Calculated properties

cubic thallium(III) oxide by r2SCANh -> computed lowest direct bandgap 0.17 eV [experiment: band gap 1.4 eV]
GaV4S8 [F-43m] by HSEsol -> computed lowest direct bandgap 1.24 eV [experiment: band gap 0.26 eV (cubic lacunar spinel, single crystal, 300 K, infrared reflectivity)]
Be2SiO4 [R-3] by revPBE -> computed lowest direct bandgap 5.90 eV [experiment: band gap 8.5 eV (single crystal, 300 K, estimate from VUV reflection and luminescence excitation spectra)]
Ba2V4Te3O18 [C2/c, monoclinic], r²SCAN-relaxed geometry by mBJ -> computed lowest direct bandgap 3.46 eV
zinc blende ZnSe [F-43m, cubic] by HSE -> computed lowest direct bandgap 2.30 eV [experiment: band gap 2.67 eV (zincblende)]
Co3Al2Si3O12 garnet by r2SCAN+rVV10 -> computed lowest direct bandgap 2.30 eV
PbCu2O2 [C2/c, monoclinic] by vdW-DF3-opt2 -> computed lowest direct bandgap 0.81 eV [experiment: band gap 1.7 eV (powder, optical measurement)]
Tl2BiP2S7 [C2/c, monoclinic] by B3LYP (remark: it relaxed far from the starting structure) -> computed lowest direct bandgap 3.45 eV
tetragonal scheelite bismuth vanadate by HSEsol -> computed lowest direct bandgap 3.38 eV
Bi2Fe4O9 [Pbam] by revPBE+D3 (remark: D3 may have made this false) -> computed lowest direct bandgap 0.74 eV [experiment: Bi2Fe4O9 (Pbam): smallest direct gap 2.8 eV (film, optical)]
monoclinic potassium chlorate by HSEsol -> computed lowest direct bandgap 7.30 eV [experiment: band gap 8.0 eV (reflection and photoemission yield spectra)]
Li2CdGeS4 [Pmn21, orthorhombic] by GGA-PBEsol -> computed lowest direct bandgap 2.30 eV [experiment: optical gap 3.15 eV (powder, direct, diffuse reflectance)]
HgIn2Te4 [I-42m], on the r2SCAN+rVV10 structure by QSGW -> computed lowest direct bandgap 1.56 eV [experiment: band gap 0.9 eV (defect stannite, single crystal, 300 K, direct, E perpendicular to c, electroreflectance)]
RbCuZrSe3 [Cmcm, orthorhombic] by HSE -> computed lowest direct bandgap 1.05 eV [experiment: band gap 0.95 eV (diffuse reflectance)]
monoclinic hafnium oxide [P21/c, monoclinic] by HSE06, corrected for spin-orbit coupling -> computed lowest direct bandgap 5.79 eV [experiment: smallest direct gap 5.61 eV (monoclinic, powder, 300 K, diffuse reflectance)]
iron pyroborate [P-1, triclinic], r2SCAN+U relaxed structure by G0W0 from r2SCAN+U -> computed lowest direct bandgap 4.40 eV [experiment: band gap 3.6 eV (absorption edge from diffuse reflectance)]
LiBaB9O15 [R-3c] by optB88-vdW -> computed lowest direct bandgap 5.57 eV
ammonium chloride [P-43m, cubic] by RPBE -> computed lowest direct bandgap 4.74 eV
YIG (YIG) by LAK -> computed lowest direct bandgap 2.08 eV [experiment: band gap 2.8 eV]
jeppeite (potassium hexatitanate) by HSE -> computed lowest direct bandgap 4.63 eV [experiment: band gap 3.5 eV (powder)]
boron antimonide [F-43m, cubic], r²SCAN-relaxed geometry by an optimally tuned hybrid with spin-orbit coupling -> computed lowest direct bandgap 3.10 eV
zinc blende cadmium telluride by HSE -> computed lowest direct bandgap 1.48 eV [experiment: band gap 1.5 eV (zinc blende)]
Bi7O5F11 [C2, monoclinic] by B3LYP (remark: it relaxed far from the starting structure) -> computed lowest direct bandgap 5.62 eV [experiment: band gap 4.05 eV (UV-vis diffuse reflectance)]
barium nickel fluoride [Cmc21, orthorhombic] by B3LYP -> computed lowest direct bandgap 5.90 eV
indium fluoride [R-3c, rhombohedral], r²SCAN-relaxed geometry by PBE0 -> computed lowest direct bandgap 7.23 eV [experiment: band gap 8.2 eV]
tetragonal spinel zinc manganite by revTPSS -> computed lowest direct bandgap 0.99 eV [experiment: band gap 1.7 eV (spinel, p-type)]
aluminum bromide [P21/c, monoclinic] by PBE0 (remark: it relaxed far from the starting structure) -> computed lowest direct bandgap 6.37 eV
Ba3InS4Cl [I4/mcm, tetragonal], structure relaxed with r2SCAN+rVV10 by G0W0 from PBE -> computed lowest direct bandgap 4.42 eV
NaCl-type strontium telluride, structure relaxed with r2SCAN+rVV10 by an optimally tuned hybrid with spin-orbit coupling -> computed lowest direct bandgap 3.74 eV [experiment: smallest direct gap 3.6 eV (optical spectroscopy)]
gamma-tin nitride by PBE0 -> computed lowest direct bandgap 2.44 eV [experiment: band gap 1.6 eV (γ, spinel, direct, approximate)]
Na2CdGe2Se6 [Cc, monoclinic] by GGA-PBE -> computed lowest direct bandgap 1.38 eV
holmium manganite [P63cm, hexagonal] by HSE (remark: 4f levels left out) -> computed lowest direct bandgap 2.66 eV [experiment: optical gap 1.35 eV (powder, absorption edge)]